DFT results

## cubic sodium tungstate
PET-OMAD-S (machine-learned potential) results
atomic volume: 13.6 Å³/atom
experiment: volume = 13.59 Å³/atom (298 K, diffraction)